When rock-salt TiN in Fm-3m is calculated with r2SCAN meta-GGA (remark: without LO-TO splitting), the highest zone-center phonon is 525 cm-1.
We ran r2SCAN meta-GGA on niobium nitride (NbN) in P6₃mc, No. 186 and found that its density of states within about 0.2 eV of the Fermi level is 0.265 states/eV per atom and its mean Fermi velocity is 3.416 10⁵ m/s.
We ran EAM (force field) on Co6PtNi in P-6m2 and found that its shear modulus (Hill average) is 65.74 GPa, its Young's modulus (Hill average) is 177.4 GPa, its elastic constant C11 is 268.8 GPa, its elastic constant C12 is 165.0 GPa, its elastic constant C13 is 136.8 GPa and its elastic constant C33 is 360.9 GPa.
When CdHgSe₂ in P4̄m2, No. 115 is calculated with DFT (PBEsol) (remark: without LO-TO splitting), the highest zone-center phonon is 181 cm-1.
We ran DFT-LDA on Co₇Ge₂Si₂ in P3m1, No. 156 (+2% biaxial strain in the (10-10) plane) and found that its volume is 11.3 Å³/atom.
When Ga₂AlPAs₂ in Pm, No. 6 (-1% biaxial strain in the (001) plane) is calculated with PBE+D3(BJ), the computed band gap is 1.06 eV.
When sinoite (disilicon dinitride oxide) (-3% biaxial strain in the (010) plane, other dimensions held) is calculated with r2SCAN meta-GGA, the energy relative to the unstrained cell is 24.37 meV/atom and the mean in-plane stress, positive in tension is -11.06 GPa.
When CoPtPdNi in Cmmm (+0.5% uniaxial strain along [001]) is calculated with DFT (PBE), the longest distance from Pd to its first shell of neighbours is 2.805 Å and the mean transverse strain is -0.149 %.
Experiment gives Cr (Im-3m) a shear modulus of 115.3 GPa (bcc), a Young's modulus of 279 GPa (293 K), a C11 of 348.4 GPa (bcc, 300 K) and a C12 of 67.8 GPa (bcc, single crystal, 298 K). When bcc chromium is calculated with DFT (PBE), the density of states within about 0.2 eV of the Fermi level is 0.687 states/eV per atom, the mean Fermi velocity is 5.233 10⁵ m/s, the shear modulus (Hill average) is 126.1 GPa, the Young's modulus (Hill average) is 327.0 GPa, the elastic constant C11 is 497.5 GPa and the elastic constant C12 is 152.7 GPa.
When Ti₂CrSi₆ in C222, No. 21 is calculated with MACE-MPA-0 (machine-learned potential), the volume is 13.2 Å³/atom.
We ran r2SCAN meta-GGA on Hf₂ZrTi₂N₅ in Cm, No. 8 (remark: doubtful: it includes the strain energy of another functional's geometry) and found that its formation energy is -1.95 eV/atom.
Experimentally, Co (Fm-3m) has a volume of 11.13 Å³/atom (diffraction). We ran DFT (PBEsol) on cobalt (Co) in Im3̄m, No. 229 and found that its volume is 10.6 Å³/atom.
When CdSnS₂ in P4mm, No. 99 (at 2 GPa) is calculated with SCAN (remark: doubtful), the density of states within about 0.2 eV of the Fermi level is 0.140 states/eV per atom.
When hexagonal close-packed magnesium (+2.25% uniaxial strain along [11-20]) is calculated with DFT (PBEsol) (remark: doubtful), the energy relative to the unstrained cell is -0.914 meV/atom.
We ran DFT (PBEsol) on GaAl3N4 in Cm (P3m1 order) and found that its volume is 10.7 Å³/atom.
When Al₂SeS in P6̄m2, No. 187 (on the lattice of Ga2SeS) is calculated with PBE+D3, the computed smallest direct gap is 1.974 eV.
When HfMo₂N₃ in C2/m, No. 12 (-0.8% uniaxial strain along [010]) is calculated with PET-OMat-S (machine-learned potential), the volume is 10.7 Å³/atom.
When TiSiC₂ in R3m, No. 160 is calculated with DFT (PBEsol) (remark: doubtful), the electron effective mass is 0.77 m_e.
When ReO3-type tungsten trioxide (-1.5% uniaxial strain along [110], other dimensions held) is calculated with PET-OMAD-S (machine-learned potential), the energy relative to the unstrained cell is 3.895 meV/atom and the uniaxial stress, positive in tension is -6.082 GPa.
We ran PBE+D3(BJ) on indium monotelluride-II (-3% uniaxial strain along [001], other dimensions held) and found that its lowest optical phonon at the zone centre (negative if imaginary) is 83.39 cm⁻¹.
When cadmium metasilicate (CdSiO₃) in R3̄, No. 148 (at 2 GPa) is calculated with DFT (PBE), the enthalpy relative to the Pmn21 structure is -112.7 meV/atom.
As measured, unstrained Sb2Se2Te (R3m) has a = 4.112, c = 29.495 Å (diffraction). When Sb₂Se₂Te in R3m, No. 160 (+1% biaxial strain in the (0001) plane) is calculated with PBE+D3(BJ), the lattice constant a is 4.148 Å, the lattice constant c is 28.29 Å, the density is 6.252 g/cm³, the mean distance to the nearest neighbour is 2.918 Å, the shortest distance from Te to its first shell of neighbours is 2.974 Å and the longest distance from Te to its first shell of neighbours is 2.974 Å.
We ran CHGNet 0.3.0 (machine-learned potential) on Zr₄Al₃ in P6/mmm, No. 191 (-1.2% biaxial strain in the (0001) plane) and found that its volume is 19.7 Å³/atom.
We ran PET-MAD-S 1.6 (machine-learned potential) on GaIn2Sb3 in Cmcm (remark: doubtful: it relaxed to a cell whose proportions differ from the given one's by over 8%) and found that its formation energy is 0.03 eV/atom.